Computed values

| crystal | space group | system | method | remark | calculated band gap E_g [eV] | experiment |
|---|---|---|---|---|---|---|
| wurtzite-stannite Cu2CdSiSe4 | - | -1% uniaxial strain along [100] | GLLB-SC | - | 1.53 | - |
| rhombohedral Zr2InC | R3m | - | DFT (r2SCAN) | - | 0.00 | - |
| half-Heusler HfPtGe | - | - | rev-vdW-DF2 | - | 1.11 | - |
| trigonal TiGe3C4 | P3m1 | on the lattice of TiSi3C4 | DFT (PBEsol) | - | 0.69 | - |
| monoclinic In4NSb2As | Pm | - | HSEsol | - | 0.00 | - |
| TaTi2Si3C6 | P3m1 | - | PBEsol+DMFT | - | 0.00 | - |
| monoclinic ordered CdS0.75Te0.25 | Cm | - | PBEsol+D3(BJ) | - | 0.40 | - |
| monoclinic aluminium phosphate (AlPO4) | P2_1 | -1.2% biaxial strain in the (001) plane | DFT (PBEsol) | - | 5.59 | unstrained AlPO4 (phase not stated): optical gap = 8.1 eV |
| tetragonal Fe8Co2AlSn | I4/mmm | - | HSEsol | - | 0.00 | - |
| monoclinic NaTl2InBr4 | P2/m | - | DD-r²SCANH | - | 2.83 | - |
| LaY3Ag2 | P4/mmm | - | hybrid DFT (HSE06) | - | 0.00 | - |
| tetragonal lanthanum aluminum germanide (LaAlGe) | I4_1md | - | BEEF-vdW | - | 0.00 | band gap = 0 eV (body-centred tetragonal, LaPtSi type, metallic, no gap) |
| Pb3SnSe4 | R-3m | - | BEEF-vdW | - | 0.39 | - |
| perovskite YRuO3 | - | +2.4% biaxial strain in the (010) plane, other dimensions held | hybrid DFT (HSE06) | doubtful | 1.51 | unstrained YRuO3 (Pnma): band gap = 0.07 eV (temperature dependence of resistivity) |
| ZrAlGa2 | P4/mmm | - | hybrid DFT (HSE06) | - | 0.00 | - |
| InGa5Bi6 | P3m1 | at 8 GPa | DFT (PBEsol) | - | 0.00 | - |
| trigonal HfSi2C3 | P3m1 | - | MS1 | - | 1.28 | - |
| tetragonal PdPtNi8 | P4/m | - | hybrid DFT (HSE06) | doubtful: it relaxed to a cell whose proportions differ from the given one's by over 8% | 0.00 | - |
| zincblende zinc sulphide | F-43m | +1% biaxial strain in the (111) plane | PBEsol+D3 | - | 2.08 | unstrained ZnS (β, F-43m): band gap = 3.6 eV (0 K) |
| tetragonal Cs2NbF4 | I4/mmm | - | LDA+U | - | 0.00 | - |
| trigonal RbGaAsH | P3m1 | on the lattice of RbAlAsH | DD-r²SCANH | - | 1.90 | - |
| Ge5S2Se2Te | R3m | - | HISS | - | 0.58 | - |
| tetragonal ZnMoPt6 | P4/mmm | - | LDA (VWN)+SOC | - | 0.00 | - |
| trigonal Cd3Hg3S4Se2 | P3m1 | - | hybrid DFT (HSE06) | - | 0.57 | - |
| FrBe2BO3F2 | R32 | -2% biaxial strain in the (0001) plane | DFT (r2SCAN) | - | 6.02 | - |
| tetragonal FrNa2AsSe4 | I-42m | - | M06-SX | - | 2.65 | - |
| tetragonal Rb2TiCl4Br2 | I4/mmm | - | hybrid DFT (HSE06) | - | 3.00 | - |
| monoclinic In2GaAlSb4 | Cm | - | r²SCAN+D3(BJ) | - | 0.30 | - |
| triclinic Na3LuBrCl5 | P1 | - | HISS | - | 6.85 | - |
| rhombohedral CdFCl | R-3m | - | r²SCAN+rVV10 | - | 3.62 | - |
| tetragonal ScW2Al4 | I4/mmm | - | hybrid DFT (HSE06) | - | 0.00 | - |
| Mg3Ga2O6 | R3m | -1.6% biaxial strain in the (0001) plane | r²SCANh | - | 4.33 | - |